Calculated properties

| Compound | Space group | System | Functional | Remark | Result | experimental value |
|---|---|---|---|---|---|---|
| MgZnSi2N4 | Pc | -1% biaxial strain in the (001) plane | PBE | - | mean electron mass 0.35 electron masses | - |
| hafnium titanium vanadium nitride Hf₂TiVN₄ | P4mm | -2.4% [100] uniaxial strain | PET-OMat-S (machine-learned potential) | - | energy relative to the unstrained cell 6.935 meV/atom; uniaxial stress, positive in tension -8.565 GPa | - |
| CoCuIn2 | P-6m2 | at 12 GPa | revPBE | - | net moment 0.1 μB per atom | - |
| Ta₂W₂CN | P2/m | -0.75% [100] uniaxial strain | MACE-MPA-0 (machine-learned potential) | - | energy relative to the unstrained cell 0.703 meV/atom; uniaxial stress, positive in tension -2.282 GPa | - |
| ordered Ge₁.₅Si₁.₅N₄ | P6̄ | +0.5% [0001] uniaxial strain | HSE06@PBE | - | calculated smallest direct gap 4.724 eV | - |
| intermetallic AuCoSn₂ | P3m1 | - | PET-MAD-S 1.6 (machine-learned potential) | - | volume 19 Å³ per atom | - |
| Sb2FeAlO6 | C2/m | - | PBEsol | - | lattice constant a 5.596 Å; lattice constant b 5.256 Å; lattice constant c 7.483 Å; density 6.373 g/cm³; mean distance to the nearest neighbour 1.923 Å; β of the conventional cell 90.13 ° | - |
| beta-indium(II) selenide | - | -3% equibiaxial strain in (0001) | PBE+D3(BJ) | - | calculated smallest direct gap 0.881 eV | unstrained InSe (P63/mmc): band gap 1.28 eV |
| ordered HfGe₀.₅Si₀.₅O₄ | I4̄ | - | PBE | - | mean electron mass 1.23 electron masses | - |
| yttrium scandium nitride YScN₂ | P4/mmm | +1% [110] uniaxial strain | SevenNet-0 (machine-learned potential) | - | energy relative to the unstrained cell 1.009 meV/atom; uniaxial stress, positive in tension 2.403 GPa | - |
| HgSTe₄ | Pmmn | P = 6 GPa | PBEsol | doubtful | density of states within about 0.4 eV of the Fermi level 0.440 states/eV per atom | - |
| Ga₄NPAs₂ | I4̄ | +2% equibiaxial strain in (001) | PBEsol | - | strain normal to the (001) plane -2.056 % | - |